With LDA, we obtain for monoclinic AlSc2YN4 (Cm, #8) ((100) plane strained biaxially by -0.75%) (remark: doubtful: the gap is so narrow that the bands may be inverted) a hole mass (harmonic mean over directions) of 0.546 m_e.
With PBE, we obtain for monoclinic Hf2CN (C2, #5) ((001) plane strained biaxially by +1.5%) a lattice constant a of 5.719 Å, a lattice constant b of 9.905 Å, a lattice constant c of 5.601 Å, a density of 12.79 g/cm³, a mean distance to the nearest neighbour of 2.301 Å and a shortest distance from C to its first shell of neighbours of 2.293 Å.
Calculations on orthorhombic Hf2PbBaO6 (Amm2, #38) with PBEsol (remark: doubtful) yield a formation energy of -3.09 eV/atom.
With PBEsol, we obtain for an isolated sheet of ZnSnTe2 a mean electron effective mass of 0.30 m_e.
Calculations on NbVCSi (R3m) with MACE-MPA-0 (machine-learned potential) yield a lowest optical phonon at the zone centre (negative if imaginary) of 133.6 cm⁻¹.
With PBE+D3(BJ), we obtain for TaVMo2Se8 (P-6m2) a density of states within about 0.4 eV of the Fermi level of 0.325 states/eV per atom, a spin polarisation near the Fermi level of -12.89 % and a largest spin moment on one atom of 0.834 μB.
Calculations on tetragonal PbSnSr2O6 (P4/mmm, #123) (6 GPa) with SevenNet-l3i5 (machine-learned potential) yield a volume of 14.2 Å³/atom.
Calculations on Ba2Ge (Pnma) (-1% uniaxial strain along [100]) with PBE yield a volume of 39.7 Å³/atom. When unstrained Ba2Ge (Pnma) is measured, the volume is 38.42 Å³/atom (diffraction).
Calculations on trigonal HfZr2Ba3O9 (P-3m1, #164) with MACE-MPA-0 (machine-learned potential) yield a volume of 15.2 Å³/atom.
Calculations on gamma-trisilicon tetranitride (Fd-3m, #227) with PBE+D3(BJ) (remark: doubtful: it includes the strain energy of another functional's geometry) yield a formation energy of -1.19 eV/atom. In experiments on Si3N4 (Fd-3m), the formation enthalpy is -776 kJ/mol (powder, oxide melt drop solution calorimetry).
Calculations on rhombohedral NaRbO8Br2 (R3m, #160) with PBE+D3(BJ) yield a mean electron effective mass of 0.71 m_e.
With LDA, we obtain for ScYAl2O6 (P-3m1) a mean electron effective mass of 0.42 m_e.